Simulation summary

When Hf3Si3N8 [Imm2] is calculated with r²SCAN, the average ε_∞ is 6.668 and the polarization-averaged long-wavelength refractive index is 2.582.
We ran PBE+D3(BJ) on 4H-SiC [P6_3mc] and found that its average ε_∞ is 7.104, its polarization-averaged long-wavelength refractive index is 2.665 and its n_e − n_o is 0.055. In experiments on it, the electronic permittivity is 6.78 (4H, along c) and the refractive index is 2.7 (4H, 298 K). In experiments on SiC (4-layer polytype, P63mc), the size of the birefringence is 0.0543 (doped, at 584 nm, interference fringes in a prism).
We ran PBE on GaInP2 [Pmn2_1] (-0.75% biaxial strain in the (001) plane) (remark: doubtful) and found that its average ε_∞ is 11.13 and its polarization-averaged long-wavelength refractive index is 3.336.
When fluorite CaF2 is calculated with PBEsol, the average ε_∞ is 2.308, the polarization-averaged long-wavelength refractive index is 1.519 and the n_e − n_o is 0.000. As measured, CaF2 (Fm-3m) has an electronic permittivity of 2.06 (fluorite, above 10^12 Hz) and a refractive index of 1.43 (mean index). As measured, CaF2 (Fm-3m) has a size of the birefringence of 0.0025 (evaporated film, from columnar microstructure, optic axis normal to film).
We ran PBE on h-ScN [P6_3/mmc] (remark: doubtful) and found that its average ε_∞ is 8.176 and its polarization-averaged long-wavelength refractive index is 2.859. Experimentally, ScN (Fm-3m) has an electronic permittivity of 8.3 (film, spectroscopic ellipsometry) and a refractive index of 2.46.
We ran PBE+D3(BJ) on I-AuBr (+2% biaxial strain in the (110) plane, other dimensions held) and found that its average ε_∞ is 5.308.
When cubic Ca2Ge (+4.5% biaxial strain in the (001) plane, other dimensions held) is calculated with PBE (remark: doubtful), the average ε_∞ is 12.65.
We ran LDA on tetragonal BaTiO3 [P4mm] and found that its average ε_∞ is 6.282, its polarization-averaged long-wavelength refractive index is 2.506 and its n_e − n_o is -0.133. In experiments on it, the electronic permittivity is 5.76 (square of refractive index), the refractive index is 2.49 (at 514 nm) and the size of the birefringence is 0.056 (single crystal, at 546 nm, 298 K).
When cubic AlSb (+3% uniaxial strain along [001], other dimensions held) is calculated with PBEsol (remark: doubtful), the average ε_∞ is 12.40. In experiments on unstrained AlSb (F-43m), the electronic permittivity is 10.2 (optical dielectric constant).
We ran LDA on In2AlP2As [P3m1] (remark: doubtful) and found that its average ε_∞ is 12.78 and its polarization-averaged long-wavelength refractive index is 3.575.
When MgS [F-43m] is calculated with AM05, the average ε_∞ is 4.040, the polarization-averaged long-wavelength refractive index is 2.010 and the n_e − n_o is 0.000. In experiments on MgS (Fm-3m), the refractive index is 2.271 (at 589 nm, 298 K). In experiments on MgS (rock salt, Fm-3m), the electronic permittivity is 5.1.
We ran PBE+D3(BJ) on Cd3ZnSe4 [I-42m] (remark: doubtful) and found that its average ε_∞ is 9.678.